formula & space group & system & functional & calculated smallest direct gap [eV] & observed \\
\hline
ZnO & F$\bar{4}$3m & - & PBE0@PBE & 3.161 & band gap 3.27 eV (zinc blende) \\
calcite-type InBO$_3$ & - & - & PBE0@PBE & 5.907 & - \\
AlBNP & P3m1 & - & mBJ & 2.302 & - \\
rock-salt BaSe & Fm-3m & -1% uniaxial strain along [111] & PBE0 & 3.777 & unstrained BaSe (NaCl type, Fm-3m): smallest direct gap 3.66 eV (single crystal, 2 K, direct gap at X point) \\
MgZn$_2$O$_3$ & I4/mmm & - & DFT (PBEsol) & 2.647 & MgZn2O3 (alloy, P63mc): band gap 3.99 eV (film, optical transmission) \\
alpha-GeTe & - & - & DFT (PBE) & 0.743 & - \\
ordered In$_{0.5}$Ga$_{0.5}$N & P3m1 & - & hybrid DFT (HSE06) & 1.454 & In0.5Ga0.5N (alloy, wurtzite, P63mc): band gap 1.75 eV (film, 295 K, optical absorption) \\
LiBaF$_3$ & Pm$\bar{3}$m & uniaxial [001] strain of +3%, laterally clamped & HSE06@PBE & 8.671 & unstrained LiBaF3 (Pm-3m): band gap 9.8 eV \\
MgS & Fm-3m & on the lattice of MgSe & r2SCAN+D3(BJ) & 3.632 & - \\
zincblende CdS & F$\bar{4}$3m & - & HSE06@PBE & 2.038 & band gap 2.4 eV (zincblende, 300 K, direct) \\
ordered AlP$_{0.5}$Sb$_{0.5}$ & P$\bar{4}$m2 & under 4 GPa & PBE0@PBE & 1.818 & - \\
sphalerite-type CdTe & - & - & PBE+D3(BJ)+SOC & 0.440 & band gap 1.5 eV (bulk) \\
K$_4$ZnAs$_2$ & R$\bar{3}$m & under 1 GPa & DFT (PBEsol) & 0.970 & - \\
tetragonal rutile SnO$_2$ & - & - & HSE06@PBE & 2.698 & band gap 3.59 eV (rutile) \\
Ba2CuO2Cl & R-3m & +0.5% uniaxial strain along [0001] & hybrid DFT (HSE06) & 3.948 & - \\
half-Heusler LiZnP & - & - & DFT (PBEsol) & 1.642 & - \\
In$_2$S$_3$ & Cc & - & HSE06@PBE & 2.520 & In2S3 (β, tetragonal, spinel type, I41/amd): smallest direct gap 2.03 eV \\
Al3P2Sb & I-4m2 & +1.6% biaxial strain in the (001) plane & HSE06@PBE & 1.804 & - \\
zinc-blende AlP & F-43m & +2% biaxial strain in the (001) plane, other dimensions held & GW (G₀W₀@PBE) & 3.773 & unstrained AlP (zincblende, F-43m): smallest direct gap 3.58 eV (300 K) \\
ordered Sn$_{0.25}$Si$_{0.75}$ & P$\bar{4}$m2 & +1.5% (001) biaxial strain & hybrid DFT (HSE06) & 1.052 & - \\
CdAl$_2$S$_4$ & Fd$\bar{3}$m & with the lattice vectors of ZnAl$_2$S$_4$ & DFT (PBEsol) & 2.521 & unstrained CdAl2S4 (I-4): band gap 3.82 eV (single crystal, 295 K, transmittance and reflectance) \\
B2 RbCl & - & with the lattice vectors of CsCl & GW (G₀W₀@PBE) & 7.396 & unstrained RbCl (rock salt, Fm-3m): band gap 8.5 eV (mostly low-temperature values) \\
Al3PAs2 & P3m1 & - & DFT (LDA) & 2.026 & - \\
BaHgO$_2$ & R$\bar{3}$m & -0.5% (0001) biaxial strain & GW (G₀W₀@PBE) & 4.460 & - \\
wurtzite ZnS & - & +0.8% axial strain in the [0001] direction & DFT (PBEsol) & 2.113 & unstrained ZnS (2H, P63mc): band gap 3.91 eV (2 K, gap at Gamma) \\
geikielite (MgTiO3) & R-3 & - & HSEsol & 5.237 & band gap 3.7 eV (298 K) \\
zincblende BeTe & - & +1.5% (001) biaxial strain & mBJ & 4.077 & unstrained BeTe (F-43m): smallest direct gap 4.1 eV (298 K) \\
LiNbO2 & P63/mmc & -1.5% biaxial strain in the (0001) plane & GW (G₀W₀@PBE) & 2.581 & - \\
CaCN2 & R-3m & on the lattice of CdCN2 & DFT (PBEsol) & 4.203 & - \\
zinc-blende SiGe & F-43m & -2.4% biaxial strain in the (001) plane, other dimensions held & GW (G₀W₀@PBE) & 2.946 & - \\
Li$_2$O & Fm$\bar{3}$m & under 10 GPa & GW (G₀W₀@PBE) & 8.811 & - \\
cubic Rb$_2$S & - & +2.25% axial strain in the [001] direction & GW (G₀W₀@LDA) & 3.853 & - \\